Simulation summary

Formula, Symmetry, System, Functional, V/N [A^3/atom], experiment
Hf2ZrGeO8, "Pm, #6", -, DFT (PBEsol), 11.1, -
TiO2, "P3221, #154", under biaxial strain of +1.2% in the (11-20) plane, DFT (PBEsol), 19.9, unstrained TiO2 (P42/mnm): volume = 10.41 Å³/atom (diffraction)
Zr2GaSi3, C2/m, -, PET-OMat-S (machine-learned potential), 17.2, -
Hg6STe5, "Cm, #8", -, Stillinger-Weber (force field), 32.1, -
InV3O8, "Pnnm, #58", -, PBE+U, 13.5, -
CuFeV2O7, C2, -, MACE-MPA-0 (machine-learned potential), 12.7, -
rhombohedral GeSe, -, -, DFT (PBE), 23.9, GeSe (Pnma): volume = 22.57 Å³/atom (diffraction)
ordered Pd2Ge0.75Si0.25, "Pmm2, #25", external pressure of 16 GPa, MACE-MPA-0 (machine-learned potential), 14.0, -
Ba2TiSnO6, "Fm-3m, #225", -, DFT (PBEsol), 13.3, -
CdSnP2, "P-4m2, #115", external pressure of 2 GPa, MACE-MPA-0 (machine-learned potential), 25.6, -
CuBiOTe, "P4/nmm, #129", under biaxial strain of -1% in the (001) plane, MS2, 18.8, -
InGaAlN3, "P3m1, #156", -, PET-MAD-S 1.6 (machine-learned potential), 12.4, -
SrAgNiAs2, I-4m2, +2% biaxial strain in the (001) plane, MACE-MPA-0 (machine-learned potential), 20.7, -
WMoSe2Te2, P3m1, -, optB88-vdW, 24.3, -
TaNb2AsO10, "Pm, #6", -, PET-OMat-S (machine-learned potential), 16.6, -
AgTe3, "Im-3m, #229", -, DFT (PBE), 29.0, AgTe3 (R3m): volume = 28.44 Å³/atom (diffraction)